Crystal  Symmetry  System  Theory  Result  lab value
La2AsTe  Cmme, no. 67  -  r²SCAN  mean density of states in a window of roughly ±0.4 eV centred on E_F 0.451 states/eV per atom; arithmetic mean of the Voigt and Reuss shear moduli 34.95 GPa; Hill-averaged Young's modulus 88.46 GPa; ν (Hill average) 0.266; longitudinal wave velocity of the polycrystalline aggregate 4.191 km s⁻¹; polycrystalline transverse sound velocity 2.368 km s⁻¹  -
InV2N  P6_3/mmc, no. 194  -  SevenNet-0 (machine-learned potential)  arithmetic mean of the Voigt and Reuss shear moduli 33.58 GPa; Hill-averaged Young's modulus 91.70 GPa; elastic modulus C11 152.7 GPa; elastic modulus C12 87.00 GPa; elastic modulus C13 92.45 GPa; elastic modulus C33 178.8 GPa  -
Na2CuBr4  Cmmm  -  r²SCAN  mean density of states in a window of roughly ±0.2 eV centred on E_F 0.194 states/eV per atom; spin polarisation in the vicinity of the Fermi level -99.15 %; largest single-site spin moment (m_max) 0.519 Bohr magnetons  -
C12H30I4N2  C2/m, no. 12  3 GPa  WC  atomic volume 9.3 Å3/atom  C12H30I4N2 (C2/m) at ambient pressure: volume = 11.72 Å³/atom (295 K, diffraction)